Calculated properties

Crystal	Symmetry	lab value	Functional	Remark	Result
CoMnO3	R-3	Curie temperature 119 °C (ilmenite)	r2SCAN+U fit to orders, Monte Carlo	-	Curie temperature from energy mapping 213 K
cupric fluoride	Pbca	-	DFT (r2SCAN)	-	largest altermagnetic band splitting 0.14 eV; mean altermagnetic spin-splitting energy ⟨ΔE⟩ 0.029 eV; altermagnetic (AM) stabilisation energy ΔE = min(E_non-AM) − min(EAM) 1.1 meV per magnetic atom
cesium hexafluorocobaltate(IV)	I4/mmm	-	DFT (r2SCAN)	-	calculated density 4.13 g cm⁻³; cohesive energy 3.84 eV/atom
BiAc2LiO6	P21/c	-	DFT (r2SCAN)	-	ΔEf -2.6 eV/atom
Sr2NiFeO6	Fm-3m	SrFe0.5Ni0.5O3 (alloy, Pm-3m): saturation moment per atom 0.36 μB (5 K, SQUID magnetometry)	DFT (r2SCAN)	-	largest local moment 2.83 Bohr magnetons; magnetisation μ0M 0.47 T; magnitude of the spin polarisation P at the Fermi energy 47 %; energy of the lowest non-ferromagnetic order relative to the ferromagnetic state 54 meV per magnetic atom
Ga2ZnGeN4	I-4	-	r2SCAN+rVV10	-	calculated density 6.15 g cm⁻³; decomposition energy ΔEd (compound minus competing phases) 18 meV per atom; cohesive energy 4.41 eV/atom
CeNaRb2F6	Fm-3m	-	r2SCAN+U	-	calculated band gap 2.3 eV
Cr2OsO6	P42/mnm	-	r2SCAN+U	-	ΔEf -1.9 eV/atom
Rh2TlSbO6	C2/m	-	r2SCAN+rVV10	-	magnetic moment per atom 0.0 μB/atom
NbSCl	P21/m	-	DFT (r2SCAN)	-	magnetic moment per atom 0.0 μB/atom
MnSrF4	Cmc21	-	DFT-PBE	-	magnetic moment per atom 0.0 μB/atom
Bi2Pd2Pr	P4/nmm	-	DFT (r2SCAN)	4f moments left out	magnetic moment per atom 0.0 μB/atom
CsTiF5	C2/m	-	DFT (r2SCAN)	-	magnetic moment per atom 0.0 μB/atom
ThSr6O8	Cmmm	-	DFT (r2SCAN)	-	calculated density 5.35 g cm⁻³; decomposition energy ΔEd (compound minus competing phases) 82 meV per atom; cohesive energy 5.77 eV/atom
TcRbF4	C2/c	-	PBE0	-	calculated band gap 5.2 eV
Ra2TiTaO6	Fm-3m	-	hybrid DFT (HSE06)	-	calculated band gap 1.6 eV
Al2Zn2Sm	I4/mmm	-	DFT-PBE	-	calculated density 5.87 g cm⁻³; electronic density of states at the Fermi level N(EF) 0.27 per eV per atom
rubidium hexafluoroniobate	Fm-3m	-	DFT (r2SCAN)	-	ΔEf -3.4 eV/atom
Mn3LiO2F3	P-4m2	-	r2SCAN+U	-	magnetic moment per atom 0.0 μB/atom
GaMnTi	Imma	-	DFT (r2SCAN)	-	calculated density 6.38 g cm⁻³; cohesive energy 3.92 eV/atom; electronic density of states at the Fermi level N(EF) 0.82 per eV per atom
ScIr3	P4/mmm	-	DFT (r2SCAN)	-	mean atomic volume 15 Å3/atom
boron nitride	P63mc	BN (hexagonal, P63/mmc): band gap 6.4 eV (approximate)	hybrid DFT (HSE06)	-	calculated band gap 6.9 eV
TiHf3Te2	C2/m	-	DFT-PBEsol	-	ΔEf -0.5 eV/atom
SnMgBa6O2	Fm-3m	-	r2SCAN+rVV10	-	calculated band gap 0.0 eV